We ran r²SCAN+rVV10 on Au2TeS (space group Cm, #8) and found that its mean atomic volume is 24.2 A^3/atom. As measured, CrGeTe3 (R-3) has a volume of 27.36 Å³/atom (270 K, diffraction). When CrGeTe3 (space group R-3) is calculated with r²SCAN+rVV10, the mean atomic volume is 28.3 A^3/atom. When CdZn15Ga8O16N8 (space group P1, #1) is calculated with B3LYP, the mean atomic volume is 12.3 A^3/atom. We ran HSE06 on ZnSe2 (space group P-421m) and found that its mean atomic volume is 28.6 A^3/atom.